First-principles data

Within PBE, a (110)-oriented surface of MnZnPd<sub>2</sub> [No. 47] (t<sub>film</sub> = 6.7 Å) is found to have an average nearest-neighbor distance of 2.635 Å, a slab thickness d between the centres of the outermost atoms of 4.624 Å and a shortest interatomic distance of 2.583 Å.
Within PBE, a sheet of NiPtO4 [P2/m] (2 layers) is found to have an electron affinity χ of 6.84 eV.
Substitutional C on the N site in willemite-II silicon nitride (1 out of 16) was studied in HSE06@PBE, where its calculated largest energy gap near the Fermi level equals 2.401 eV, its calculated E<sub>LUMO</sub> − E<sub>HOMO</sub> equals 2.258 eV, its total spin moment m<sub>s</sub> of the cell equals 1 Bohr magnetons and its maximum local spin moment equals 0.221 Bohr magnetons. Measurements on undoped Si3N4 (cubic spinel, Fd-3m) find a band gap of 4.8 eV (powder, soft X-ray absorption and emission spectroscopy).
Within r2SCAN, the (110) surface of W2MoSi6 [I4/mmm] (4.5 Å film) is found to have an E<sub>vac</sub> − E<sub>F</sub> of 4.42 eV.
Within PBEsol, a (10-10) thin film of tantalum nitride (TaN) (thickness ≈ 8 Å, Nb substituted for the outermost Ta) is found to have a DOS near E<sub>F</sub> (about ±0.2 eV) of 0.434 states/eV per atom.
Within PBE, a (110)-oriented surface of CsCl-type PdAl (t<sub>film</sub> = 10.9 Å) is found to have a surface energy γ of 1.17 J/m².
Within PBEsol, the (11-20) surface of BaGa4Sn [P3m1] (7.1 Å film) is found to have a DOS near E<sub>F</sub> (about ±0.2 eV) of 0.250 states/eV per atom.
Within PET-OMat-S (machine-learned potential), a neutral Br vacancy defect in ordered CsCl<sub>0.5</sub>Br<sub>0.5</sub> [No. 123] (pure-element reservoirs, 32-atom supercell) is found to have an energy of formation of 3.73 eV.
W3GeSi5 [Cm] was studied in PBEsol, where its unit-cell edge length a equals 8.509 Å, its lattice parameter b equals 3.220 Å and its c equals 9.677 Å.
Within PBEsol, a (110)-oriented surface of Cs<sub>2</sub>NaScI<sub>6</sub> [No. 225] (t<sub>film</sub> = 16.8 Å) is found to have an average nearest-neighbor distance of 3.094 Å, a slab thickness d between the centres of the outermost atoms of 16.34 Å and a shortest interatomic distance of 2.761 Å.
Ba<sub>3</sub>HfPb<sub>2</sub>O<sub>9</sub> [No. 123] was studied in r2SCAN, where its unit-cell edge length a equals 4.249 Å and its c equals 12.74 Å.
ordered Sn0.5Ge0.5TiO4 [P3] was studied in WC (remark: doubtful: it includes the strain energy of another functional's geometry), where its E<sub>f</sub> equals -2.21 eV atom⁻¹.
Within PBE, a neutral Li interstitial defect in α-lead(II) oxide [No. 129] (32-atom simulation cell, Pb-rich chemical potentials) (remark: doubtful: it includes the strain energy of another functional's geometry) is found to have an energy of formation of 0.28 eV.
Within PW91, Si<sub>2</sub>COS [No. 9] is found to have a calculated band gap of 2.66 eV.
A 2D slab of BiSbS<sub>3</sub> [No. 160] (1-layer) was studied in HSE06@PBE (remark: doubtful), where its VBM depth below vacuum equals 6.39 eV.
Within PBEsol, the (100) surface of MnP-type PdSi [Pnma] (5.6 Å film) is found to have an average nearest-neighbor distance of 2.395 Å, a slab thickness d between the centres of the outermost atoms of 4.426 Å and a shortest interatomic distance of 2.392 Å.